Q: What does DFT-r2SCAN give for Y3InN4 (R-3m) (-1.6% uniaxial strain along [0001])?
A: The atomic volume is 14.0 Å³/atom.

Q: What does DFT-r2SCAN give for CsRbH2 (P4/mmm, #123)?
A: The atomic volume is 30.1 Å³/atom.

Task: estimate the PET-OMAD-S (machine-learned potential) result for spinel HgAl2Se4.
Answer: atomic volume 22.7 Å³/atom
In experiments on HgAl2Se4 (I-4), the volume is 24.99 Å³/atom (diffraction).

Task: estimate the rSCAN result for Al2PAs (R3m, #160).
Answer: atomic volume 21.6 Å³/atom

Q: What does DFT-PBEsol give for Tl2Ge2Cl3Br3 (P-4m2, #115)?
A: The atomic volume is 29.1 Å³/atom.

Task: estimate the MACE-MPA-0 (machine-learned potential) result for InGaN2 (Cm, #8) (-2.25% (010) biaxial strain).
Answer: atomic volume 13.4 Å³/atom

Q: What does DFT-PBE give for dhcp aluminum?
A: The atomic volume is 16.5 Å³/atom.
In the lab, Al (Fm-3m) shows a volume of 16.60 Å³/atom (diffraction).

Q: What does SevenNet-l3i5 (machine-learned potential) give for Sr2MgReO6 (Fm-3m)?
A: The atomic volume is 12.7 Å³/atom.
In the lab, Sr2MgReO6 (I4/mmm) shows a volume of 12.30 Å³/atom (diffraction).